Computed values

[DFT-PBE] PdNiCoPtSi8 [R3m]: volume = 15 Å³ per atom
[DFT-PBE] ferroelectric lithium tantalate [R3c], biaxial ε∥ = -1%, (0001) plane: lattice constant a = 5.141 Å, lattice constant c = 14.01 Å, density = 7.327 g/cm³, mean distance to the nearest neighbour = 1.947 Å, shortest distance from Li to its first shell of neighbours = 2.034 Å, longest distance from Li to its first shell of neighbours = 2.299 Å; vs experiment: unstrained LiTaO3 (R3c): a = 5.143 Å (298 K); unstrained LiTaO3 (trigonal, R3c): density 7.45 g/cm³ (single crystal, 298 K)
[DFT (r2SCAN)] chalcopyrite silver indium diselenide [I-42d]: lowest optical phonon at the zone centre (negative if imaginary) = 24.26 cm⁻¹
[DFT-PBEsol] YInO3 [R3c]: hole mass (harmonic mean over directions) = 2.042 m_e, shear modulus (Hill average) = 56.95 GPa, Young's modulus (Hill average) = 151.6 GPa, elastic constant C11 = 259.2 GPa, elastic constant C12 = 145.0 GPa, elastic constant C13 = 102.0 GPa
[PET-OMat-S (machine-learned potential)] NbZr2HfO8 [P-4m2], biaxial ε∥ = +3%, (110) plane: volume = 12 Å³ per atom
[DFT-PBEsol] half-Heusler CoMnSb: lowest optical phonon at the zone centre (negative if imaginary) = 195.6 cm⁻¹
[SCAN] zinc tin nitride [Ima2] (remark: doubtful): density of states within about 0.2 eV of the Fermi level = 0.026 states/eV per atom
[r2SCANh] rutile TiO2 [P42/mnm]: calculated band gap = 3.0 eV; vs experiment: band gap 2.98 eV (powder, diffuse reflectance)
[PET-MAD-S 1.6 (machine-learned potential)] GaAlAg2Se4 [I-4] (remark: without LO-TO splitting): highest zone-center phonon = 339 cm⁻¹
[DFT-PBEsol] InPbI3 [Cmcm]: formation energy = -0.7 eV per atom
[r2SCAN+SOC] SnGe [P3m1], -3.6% uniaxial strain along [0001]: density of states within about 0.2 eV of the Fermi level = 0.082 states/eV per atom
[DFT (r2SCAN)] TiSnO3 [Imma]: formation energy = -2.4 eV per atom
[B3LYP] La2Na2Si3O10 [I4/mmm], biaxial ε∥ = -1.6%, (001) plane: calculated smallest direct gap = 5.566 eV
[DFT-PBE] molybdenum ditelluride, free-standing 2D crystal, +1% in-plane biaxial strain: calculated smallest direct gap = 0.940 eV
[rev-vdW-DF2] TiTaSi2 [Pmc2_1], constrained to the ZrTiSi2 lattice: calculated band gap = 0.0 eV
[DFT-PBE] ZrWSi4 [Amm2]: volume = 15 Å³ per atom